First-principles data

Task: estimate the hybrid DFT (HSE06) result for FeNiGa₆ [Pmn2₁].
Answer: computed band gap 0.00 eV

Q: What does DFT (r2SCAN) give for VW₄Pb [P4/nmm]?
A: The computed band gap is 0.00 eV.

Q: What does r2SCAN+U give for Fe2O3 [C2/m]?
A: The computed band gap is 1.57 eV.
As measured, Fe2O3 (α) has a band gap of 2.1 eV (approximate, n-type).

Q: What does hybrid DFT (HSE06) give for BPS₃ [R3̄]?
A: The computed band gap is 3.71 eV.

Task: estimate the r2SCANh result for Ag48HgS23 [Amm2].
Answer: computed band gap 0.74 eV

Task: estimate the DD-RSH-CAM result for beta-NaFeO2-type MgSiN₂.
Answer: computed band gap 6.49 eV
Experimentally, it has a band gap of 5.6 eV (wurtzite-type superstructure, orthorhombic, powder, X-ray absorption and emission spectroscopy).

Q: What does r2SCAN+rVV10 give for GdBi₃₁O₁₆Se₃₂ [P4mm]?
A: The computed band gap is 1.05 eV.

Q: What does hybrid DFT (HSE06) give for Ca(N3)2 [Fddd]?
A: The computed band gap is 4.76 eV.

Task: estimate the hybrid DFT (HSE06) result for ordered Ge₀.₂₅Si₀.₇₅ [R3̄m].
Answer: computed band gap 1.05 eV

Task: estimate the hybrid DFT (HSE06) result for CdAl₂SiP₄ [I4̄].
Answer: computed band gap 2.07 eV

Q: What does hybrid DFT (HSE06) give for AgBe₂AlTe₄ [I4̄2m]?
A: The computed band gap is 2.43 eV.

Task: estimate the hybrid DFT (HSE06) result for Mg₃SnMo₆O₁₆ [R3̄m].
Answer: computed band gap 2.19 eV

Q: What does hybrid DFT (HSE06) give for CsThPa₂O₃N₃ [C2/m]?
A: The computed band gap is 2.76 eV.

Q: What does r2SCANh give for Sr₃₂Ge₇RuN₃₂ [C2]?
A: The computed band gap is 0.66 eV.

Q: What does hybrid DFT (HSE06) give for ζ-V₂O₅?
A: The computed band gap is 2.80 eV.
In the lab, V2O5 (Pmmn) shows a band gap of 2.2 eV (indirect).

Q: What does hybrid DFT (HSE06) give for KNaSnS₃ [Pnma]?
A: The computed band gap is 2.04 eV.